{"formula": "wurtzite BP", "sg": "P63mc", "case": "(10-10) surface, 13.8 Å film", "xc": "MACE-MPA-0 (machine-learned potential)", "surface formation energy [J m-2]": 1.45}
{"formula": "ordered GaP0.4As0.6", "sg": "Imm2", "xc": "PBEsol", "remark": "doubtful", "low-frequency dielectric constant": 14.6}
{"formula": "B8N4As3P", "sg": "R3m", "xc": "SevenNet-0 (machine-learned potential)", "remark": "doubtful: it relaxed to a cell whose proportions differ from the given one's by over 8%", "single-crystal elastic constant C44 [GPa]": 102.5, "highest Gamma-point phonon wavenumber of the calculated cell [cm^-1]": 1211, "ΔE_mix vs. R3m B2NP and R3m B2NAs [meV/atom]": -1.053}
{"formula": "ordered Cd0.5Zn0.5Se", "sg": "R3m", "experimental value": "Cd0.5Zn0.5Se (alloy, F-43m): band gap 2.1 eV (experimental value quoted from Adachi's 2009 compilation)", "xc": "HSE06@PBE", "computed Eg (direct) [eV]": 1.597}
{"formula": "ordered PtGe0.5Si0.5", "sg": "Pmma", "case": "(100) face, 5.0 Å film", "xc": "PET-OMAD-S (machine-learned potential)", "surface formation energy [J m-2]": 0.72}
{"formula": "HfGeTi2O8", "sg": "I-4m2", "xc": "PBEsol", "theoretical density [g/cm³]": 5.703, "avg. NN distance rNN [angstrom]": 1.833, "unit-cell edge length a [angstrom]": 6.517, "cell parameter along the c axis [angstrom]": 6.511, "average distance between Ti and its 4 nearest neighbours [angstrom]": 1.807}
{"formula": "LaYAl6", "sg": "P-6m2", "case": "neutral aluminum vacancy (V_{Al}) (site 1 of 2), 48-atom cell, from the pure elements", "xc": "PBEsol", "formation energy E_f [eV]": 1.68}
{"formula": "ordered Sn0.5Si0.5", "sg": "Pmma", "case": "(100) face, 4.3 Å film, hydrogen-capped", "xc": "LDA", "computed Eg (direct) [eV]": 0.453}
{"formula": "Hf2TiN3", "sg": "I4/mmm", "case": "(110) surface, 8.9 Å film", "xc": "PBE", "electron work function [eV]": 2.25}
{"formula": "FeCoNi", "case": "film, in (100) orientation,, about 12 Å thick ({0001} on the underlying hexagonal axes), with Pt for the outermost Co", "xc": "LDA", "N(E) within ~0.2 eV of EF [states/eV per atom]": 1.335, "degree of spin polarisation around EF [%]": 1.44, "maximum spin magnetic moment on a single atom [Bohr magnetons]": 1.915}
{"formula": "MoGeSi", "sg": "I4mm", "xc": "PW91", "computed electronic band gap [eV]": 0.00}
{"formula": "Ta5Nb", "sg": "P2/m", "case": "(100) face, 11.4 Å film", "xc": "PET-OMAD-S (machine-learned potential)", "surface formation energy [J m-2]": 2.74}
{"formula": "Ag3Al4", "sg": "C2/m", "case": "(100) face, 5.7 Å film", "xc": "PBEsol", "surface formation energy [J m-2]": 1.14}
{"formula": "AgCuAl2", "case": "film, in (110) orientation,, about 8 Å thick", "xc": "r2SCAN", "electron work function [eV]": 4.37}
{"formula": "ordered In0.5Al0.5P0.5As0.5", "sg": "Pm", "xc": "B3LYP", "computed electronic band gap [eV]": 2.17}
{"formula": "hexagonal ZrRuP", "xc": "LDA", "ΔHf [eV atom⁻¹]": -1.23}
{"formula": "ordered MgAl1.5In0.5S4", "sg": "R-3m", "xc": "PET-OMAD-S (machine-learned potential)", "ΔHf [eV atom⁻¹]": -1.13}
{"formula": "GeBiSbTe4", "sg": "P2", "xc": "r2SCAN", "ΔHf [eV atom⁻¹]": -0.05}
{"formula": "Ba2Sr2MoRuO8", "sg": "Amm2", "xc": "PBE", "unit-cell edge length a [angstrom]": 5.594, "lattice parameter b [angstrom]": 5.598, "cell parameter along the c axis [angstrom]": 13.28}
{"formula": "BiSbSe2Te", "case": "neutral bismuth antisite on the tellurium site (Bi_{Te}) (next to 4 Bi and 2 Sb) in a sheet, 20-atom cell", "xc": "PBE0@PBE", "IP [eV]": 5.99}
{"formula": "rutile MnF2", "sg": "P42/mnm", "case": "neutral lithium at an interstitial site (Li_{i}), 24-atom cell", "xc": "PBE", "largest displacement of a host atom [angstrom]": 0.192}
{"formula": "MnNiTi2O6", "sg": "R3", "case": "hafnium-for-titanium substitution (Hf_{Ti}) (site 1 of 2), 1 in 8", "xc": "PBEsol", "remark": "not the ground state", "unit-cell edge length a [angstrom]": 5.077, "cell parameter along the c axis [angstrom]": 13.85, "avg. dopant–NN distance (6 neighbors) [angstrom]": 2.073, "relative change in mean atomic volume [%]": 1.436}
{"formula": "CaNiZnP2", "sg": "I-4m2", "case": "platinum-for-nickel substitution (Pt_{Ni}), 1 in 5", "xc": "PBEsol", "N(E) within ~0.4 eV of EF [states/eV per atom]": 0.388}
{"formula": "AlGaMgO4", "sg": "R3m", "case": "(11-20) face, 7.9 Å film", "xc": "PBEsol", "surface formation energy [J m-2]": 1.03}
{"formula": "TiSi", "case": "film, in (010) orientation,, about 9 Å thick", "xc": "r2SCAN", "N(E) within ~0.2 eV of EF [states/eV per atom]": 0.505}
{"formula": "hcp Cu", "case": "(10-11) face, 3.9 Å film", "xc": "PBEsol", "N(E) within ~0.2 eV of EF [states/eV per atom]": 0.346}
{"formula": "CoCuAl", "sg": "F-43m", "case": "(110) face, 7.7 Å film", "xc": "PBEsol", "avg. NN distance rNN [angstrom]": 2.350, "height difference between the highest and lowest nuclei in the film [angstrom]": 5.711, "smallest interatomic separation [angstrom]": 2.311}
{"formula": "Janus SnSSe", "sg": "P3m1", "case": "nanosheet, 1 layer", "xc": "PBE+D3(BJ)", "cleavage energy [J m-2]": 0.34}
{"formula": "ordered Sn0.5Ge0.5O2", "sg": "P21/c", "case": "(010) face, 9.3 Å film", "xc": "revPBE", "conduction band minimum below the vacuum level [eV]": 6.54}
{"formula": "Fe2CoNi", "sg": "Cm", "case": "(010) face, 7.5 Å film", "xc": "LDA", "computed electronic band gap [eV]": 0.00}
{"formula": "AuIn2Sb2", "sg": "P-1", "case": "neutral antimony antisite on the gold site (Sb_{Au}), 30-atom cell", "xc": "PBEsol", "average outward relaxation of the first-neighbor shell around the defect [angstrom]": 0.217, "largest displacement of a host atom [angstrom]": 0.398}
{"formula": "Co2NiCu2", "sg": "Immm", "xc": "PBEsol", "computed electronic band gap [eV]": 0.00}